First-principles data

Within PET-MAD-S 1.6+D3(BJ) (machine-learned potential), trigonal ZnSiN₂ (P3m1, No. 156) is found to have a volume of 10.3 A^3/atom.
orthorhombic HfVO₄ (Cmmm, No. 65) was studied in DFT (PBE), where its volume equals 11.4 A^3/atom.
Experiment gives AlCu (C2/m) a volume of 14.03 Å³/atom (diffraction). AlCu (P4/mmm) was studied in DFT (PBEsol), where its volume equals 13.7 A^3/atom.
Within DFT (PBE), monoclinic LaYTaNbO₈ (P2, No. 3) is found to have a volume of 13.3 A^3/atom.